First-principles data

1. ordered Hg₀.₅Zn₀.₅Te [R3m, rhombohedral], ε_biax = +3% in the (0001) plane: PET-OMAD-S (machine-learned potential) (remark: without LO-TO splitting) highest zone-center phonon frequency 173 cm-1
2. one-dimensional long-period superstructure PdCu₃ [P4/mmm, tetragonal], under 1.5 GPa: MEAM (force field) volume 11.9 Å³/atom; vs experiment: PdCu3 (P4mm) at ambient pressure: volume 12.61 Å³/atom (diffraction)
3. lanthanum zinc carbide (LaZn₃C₂) [P6/mmm, hexagonal]: r2SCAN+rVV10 calculated band gap 0.00 eV
4. NiAl₃ intermetallic [R-3m, rhombohedral]: LDA (VWN) density of states within about 0.2 eV of the Fermi level 0.287 states/eV per atom, mean Fermi velocity 7.219 10⁵ m/s
5. Au₃La intermetallic [Fm-3m, cubic]: GGA-PBE formation energy -0.68 eV/atom
6. CuAu-ordered Ga₀.₅Al₀.₅As [P-4m2, tetragonal], ε_[001] = +1%, uniaxial: PET-OMat-S (machine-learned potential) volume 23.8 Å³/atom
7. HfSiO₄ [P2, monoclinic]: r2SCAN meta-GGA mean distance from the Hf site to its 4 nearest neighbours 1.928 Å
8. cinnabar HgTe: PBE+D3 lowest optical phonon at the zone centre (negative if imaginary) 22.49 cm⁻¹
9. copper indium selenide (CuInSe₂) [P3m1, trigonal], ε_biax = +2% in the (0001) plane: PET-MAD-S 1.6 (machine-learned potential) (remark: without LO-TO splitting) highest zone-center phonon frequency 231 cm-1; vs experiment: unstrained CuInSe2 (I-42d): highest zone-centre phonon 212 cm⁻¹ (unpolarised far-infrared reflectivity)
10. Ag2GaVTe4 [I-4], +3% uniaxial strain along [001]: SevenNet-0 (machine-learned potential) energy relative to the unstrained cell 1.660 meV/atom, uniaxial stress, positive in tension 0.583 GPa
11. copper manganese oxide (CuMn₄O₈) [R-3m, rhombohedral]: GGA-PBEsol (remark: doubtful) density of states within about 0.4 eV of the Fermi level 0.395 states/eV per atom, spin polarisation near the Fermi level -72.71 %
12. hafnium titanium oxide (Hf₂TiO₆) [P-3m1, trigonal]: GGA-PBE hole mass (harmonic mean over directions) 0.711 m_e